Calculations on cubic In4As3N (#215) with DFT (PBEsol) (remark: doubtful: differences from other cells or methods may come from unequal k-meshes, smearings or other settings) yield a Vickers hardness (empirical estimate) of 3.820 GPa, a longitudinal speed of sound in a polycrystal of 4.135 km/s, a transverse speed of sound in a polycrystal of 2.068 km/s and an elastic Debye temperature of 237.8 K. With CHGNet 0.3.0 (machine-learned potential), we obtain for diamond cubic elemental silicon a Vickers hardness (empirical estimate) of 6.350 GPa, a longitudinal speed of sound in a polycrystal of 7.426 km/s, a transverse speed of sound in a polycrystal of 4.285 km/s and an elastic Debye temperature of 518.7 K. When it is measured, the microindentation hardness is 1150 kgf/mm², the longitudinal speed of sound is 8.43 km/s (approximate), the transverse speed of sound is 5420 m/s (average value) and the Debye temperature is 645 K (compiled low-temperature limit).